At the HSE06 hybrid DFT level, a (100) slab of orthorhombic dicopper tin trisulfide (Cu2SnS3) (space group Cmc2_1) (17.0 Å thick film) shows a calculated smallest direct gap of 1.078 eV.
At the HSEsol level, Hf3S4Se2 (space group P31m) shows a calculated smallest direct gap of 2.329 eV.
According to HISS, a sheet of GaAl2Te3 (space group C2/m) (2 layers) has a calculated smallest direct gap of 2.599 eV.
At the HSEsol level, a (11-20) slab of rhombohedral Na5HCl4 (space group R-3m) (7.8 Å thick film) shows a calculated smallest direct gap of 4.133 eV.
At the HSE06 hybrid DFT level, the (101) surface of CuAlSe2 (space group P42/m) (8.3 Å film) shows a calculated smallest direct gap of 3.426 eV. Experiment gives bulk CuAlSe2 (I-42d) a band gap of 2.67 eV (direct).
According to GGA-PBEsol, a (100) slab of orthorhombic Pb3Sn2SeTe4 (space group Imm2) (4.5 Å thick film) has a calculated smallest direct gap of 0.800 eV.
According to HSE06 hybrid DFT, a (010) slab of orthorhombic ScGa2N3 (space group Cmc2_1) (8.6 Å thick film) has a calculated smallest direct gap of 3.045 eV.
At the HSEsol level, orthorhombic Zn3S2Te (space group Imm2) shows a calculated smallest direct gap of 2.009 eV.
At the DFT-LDA level, monoclinic NaAlP2Se6 (space group C2) shows a calculated smallest direct gap of 2.025 eV.
At the GAM level, rhombohedral cadmium cyanamide (CdCN2) (space group R-3m) shows a calculated smallest direct gap of 2.605 eV.
At the HSE06 hybrid DFT level, a (010) slab of orthorhombic Rb2CuTaSe4 (space group Fddd) (6.9 Å thick film) shows a calculated smallest direct gap of 2.989 eV.
According to MS2, a (001) slab of tetragonal K2NaNbSe4 (space group I-42m) (10.9 Å thick film) has a calculated smallest direct gap of 1.679 eV.
At the GGA-PBEsol level, a (100) slab of orthorhombic cadmium selenate (CdSeO4) (space group Pmn2_1) (13.1 Å thick film) shows a calculated smallest direct gap of 2.285 eV.
At the r2SCAN meta-GGA level, orthorhombic CsBeF3 (space group P2_12_12_1) shows a calculated smallest direct gap of 7.701 eV.
At the HISS level, a (100) slab of tetragonal potassium orthovanadate (K3VO4) (space group I-42m) (5.6 Å thick film) shows a calculated smallest direct gap of 4.542 eV.
According to r2SCAN+D3(BJ), SbGaTe3 (space group P21/m) has a calculated smallest direct gap of 0.491 eV.
According to HSE06@PBE, a (110) slab of aluminum arsenide (AlAs) (4.0 Å thick film) has a calculated smallest direct gap of 2.925 eV. Experimentally, bulk AlAs (zinc blende, F-43m) has a smallest direct gap of 2.9 eV (photoresponse of surface barrier contact).
According to HSE06 hybrid DFT, CsTlTe (space group P3m1) has a calculated smallest direct gap of 2.280 eV and a hole mass (harmonic mean over directions) of 1.036 m_e.
At the DFT-LDA level, monoclinic TiSnPtS6 (space group Cm) shows a calculated smallest direct gap of 0.819 eV.
According to HSE03, a (010) slab of orthorhombic calcium thiosilicate (Ca2SiS4) (space group Fddd) (11.9 Å thick film) has a calculated smallest direct gap of 3.462 eV.
According to HSE06 hybrid DFT, Ba5P4 (space group Cmce) has a calculated smallest direct gap of 1.804 eV.
At the HLE16 level, a (11-20) slab of trigonal K3Cl2I (space group P-3m1) (9.2 Å thick film) shows a calculated smallest direct gap of 4.722 eV.
At the HISS+SOC level, a (11-20) slab of rhombohedral SrSn2As2 (space group R-3m) (4.2 Å thick film) shows a calculated smallest direct gap of 0.508 eV.
At the HSE06 hybrid DFT level, the (010) surface of ScSbTe (space group Pnma) (8.1 Å film) (remark: doubtful) shows a calculated smallest direct gap of 0.263 eV.